Calculated properties

formula	symmetry	functional	remark	ΔEf [eV/atom]	experimental value
Cr₂Ti₂C₃	R3̄m, no. 166	r2SCAN meta-GGA	doubtful: a missing or small moment may come from starting with too little spin, or none	-0.23	-
Pd₈Ta	I4/mmm, no. 139	mBEEF	-	-0.34	-
CuSr	I4/mmm, no. 139	LAK	doubtful: it includes the strain energy of another functional's geometry	0.03	-
InAu₅	P2/m, no. 10	WC	-	-0.08	-
RbBrI₆	R3̄m, no. 166	DFT-LDA	-	-0.82	-
Au₃Ta₂	I4/mmm, no. 139	DFT (PBEsol)	-	-0.10	-
iron platinum (FePt)	Pm3̄m, no. 221	DFT-LDA	not the ground state; doubtful: it includes the strain energy of another functional's geometry	0.08	FePt (P4/mmm): formation enthalpy = -46 kJ/mol (high-temperature direct synthesis calorimetry)
ScSbRu₂O₆	C2/m, no. 12	mBEEF	doubtful: it includes the strain energy of another functional's geometry	-1.28	-